First-principles data

Task: estimate the r2SCAN+rVV10 result for Fe1 Sb1 Se1 in P2_1/c.
Answer: volume 17.8 A^3/atom

Q: What does r2SCAN+rVV10 give for B2 La5 N6 in C2/m?
A: The volume is 15.4 A^3/atom.
In experiments on it, the volume is 15.60 Å³/atom (diffraction).

Q: What does DFT (r2SCAN) give for Ag1 Ga5 S8 in P-42m?
A: The volume is 21.8 A^3/atom.

Task: estimate the DFT (r2SCAN) result for F6 Mg1 Pt1 in Fm-3m.
Answer: volume 14.9 A^3/atom